AgCNO (#63) by HSE06+D3 (remark: doubtful: it relaxed to a cell whose proportions differ from the given one's by over 8%) => calculated energy gap 3.59 eV [experimental value: optical gap 4.0 eV (optical)]
ClF2K3 (#71) by HSE06 => calculated energy gap 6.61 eV
TiNbSi4C6 (Pmm2) by r2SCAN-L => calculated energy gap 0.00 eV
BaCl6Si (#225) by r2SCAN => calculated energy gap 3.52 eV